[DFT (PBEsol)] UPd2Ge2 (No. 139): cell volume per atom = 17 Å^3/atom
[PET-OMat-S+D3(BJ) (machine-learned potential)] C12H12O4 (No. 12), under an applied pressure of 3 GPa: cell volume per atom = 8 Å^3/atom [experiment: C12H12O4 (C2/m) at ambient pressure: volume 9.20 Å³/atom (293 K, diffraction)]
[DFT-LDA] Co3Ga (No. 225): cell volume per atom = 11 Å^3/atom
[rev-vdW-DF2] CuCN (No. 160): cell volume per atom = 16 Å^3/atom
[PET-MAD-S 1.6 (machine-learned potential)] Si5Ge3C2 (Cm), at 12 GPa: cell volume per atom = 15 Å^3/atom
[DFT (PBEsol)] CrAu4 (No. 87): cell volume per atom = 16 Å^3/atom
[MACE-MPA-0 (machine-learned potential)] NbRe (No. 65): cell volume per atom = 16 Å^3/atom
[SOGGA] RhPdO2 delafossite, -0.8% axial strain in the [0001] direction: cell volume per atom = 12 Å^3/atom
[HSE06 hybrid DFT] Y2GaAlN4 (No. 12), -0.5% axial strain in the [010] direction: cell volume per atom = 12 Å^3/atom
[PET-OMat-S (machine-learned potential)] In4Al3Sb7 (No. 160), R3m configuration, 14% heteroatomic pairs: cell volume per atom = 34 Å^3/atom
[vdW-DF-cx] PdCuAuIn (No. 47): cell volume per atom = 16 Å^3/atom
[DFT-LDA] BI3 (No. 176), under an applied pressure of 2 GPa: cell volume per atom = 30 Å^3/atom [experiment: BI3 (P63/m) at ambient pressure: volume 38.48 Å³/atom (diffraction)]
[HSE06 hybrid DFT] Li2SnTe3 (No. 8), Cm-ordered: cell volume per atom = 32 Å^3/atom
[rev-vdW-DF2] HgTeSe2 (No. 12): cell volume per atom = 28 Å^3/atom
[MEAM (force field)] CrCo3 (No. 139), biaxial ε_∥ = +0.5%, (001) plane: cell volume per atom = 11 Å^3/atom
[HSE06 hybrid DFT] θ-Al2Cu: cell volume per atom = 15 Å^3/atom [experiment: volume 14.96 Å³/atom (diffraction)]
[r2SCAN+D3(BJ)] MoSTe (P63mc): cell volume per atom = 21 Å^3/atom
[non-SCC DFTB (tight binding)] β-quartz SiO2, -1.2% axial strain in the [0001] direction: cell volume per atom = 13 Å^3/atom [experiment: unstrained SiO2 (P6222): volume 13.23 Å³/atom (diffraction)]
[MACE-MPA-0 (machine-learned potential)] Ag2InGaO4 (No. 164): cell volume per atom = 14 Å^3/atom
[PET-MAD-S 1.6 (machine-learned potential)] Cs2SnGeI6 (No. 160), +2% axial strain in the [11-20] direction (remark: doubtful: the cells may differ in a second way, such as a distortion that only some of them made, so their differences needn't come from the stated change): cell volume per atom = 47 Å^3/atom
[DFT (PBEsol)] ZrTiO4 (P-421m): cell volume per atom = 12 Å^3/atom
[HSE06 hybrid DFT] TaNi3 (No. 221): cell volume per atom = 12 Å^3/atom [experiment: TaNi3 (Pmmn): volume 12.22 Å³/atom (diffraction)]
[PET-MAD-S 1.6 (machine-learned potential)] TlAuSe (No. 63): cell volume per atom = 29 Å^3/atom
[HSE03] Sr2InBi5 (I4/mmm), started as I4/mmm: cell volume per atom = 32 Å^3/atom
[GFN1-xTB (tight binding)] AlGa4NAs4 (No. 160): cell volume per atom = 21 Å^3/atom
[r2SCAN meta-GGA] Mo3Cr2 (No. 123): cell volume per atom = 14 Å^3/atom
[PET-OMat-S (machine-learned potential)] Pt5Ru (No. 65): cell volume per atom = 15 Å^3/atom
[DFT (PBEsol)] TiAuF6 (No. 225): cell volume per atom = 17 Å^3/atom
[DFT (PBEsol)] MgIn2SiN4 (No. 121): cell volume per atom = 13 Å^3/atom
[PET-OMat-S (machine-learned potential)] Ir6LiAl5 (No. 65): cell volume per atom = 13 Å^3/atom
[HSE06 hybrid DFT] Cd3PbSeTe3 (No. 156): cell volume per atom = 36 Å^3/atom
[DFT (PBEsol)] HfCo6Ge6 (No. 191), biaxial ε_∥ = +1.6%, (10-10) plane: cell volume per atom = 13 Å^3/atom